When PbZrO3 (Pbam) is measured, the volume is 14.25 Å³/atom (300 K, diffraction). Within DFT-r2SCAN, PbZrO3 [R3c] is found to have a volume of 14.6 Å³/atom.
Experimentally, AgF (Fm-3m) has a formation enthalpy of -204.6 kJ/mol (298 K). silver fluoride [P6₃/mmc, hexagonal] was studied in DFT-r2SCAN, where its formation energy equals -1.14 eV/atom.
AgKSb [P6₃/mmc, hexagonal] was studied in DFT-PBEsol, where its calculated band gap equals 0.00 eV.
Within DFT-HSE06, SnMn₃Te₄ [R-3m, rhombohedral] is found to have a calculated band gap of 0.53 eV.